When trigonal BaCd₂Sb₂ (P3̄m1) is calculated with PBE+D4, the calculated band gap is 0.0 eV. We ran PBEsol+D3 on a monoclinic MgCd₃S₄(010) slab (P2₁/m) (slab thickness = 9.5 Å) (remark: doubtful: it includes the strain energy of another functional's geometry) and found that its surface energy per unit area is 1.2 J/m2. When tetragonal Sr₂FeO₃Cl (P4/nmm) is calculated with PBEsol (remark: not the ground state), the mean atomic volume is 15 Å^3/atom. Experiment gives it a volume of 15.72 Å³/atom (diffraction). We ran MACE-MPA-0+D3(BJ) (machine-learned potential) on a Zn substitutional on Ga (Zn_Ga) in chalcopyrite CuGaSe₂ (I4̄2d) (1/8 substitution) and found that its substitutional energy is 0.2 eV.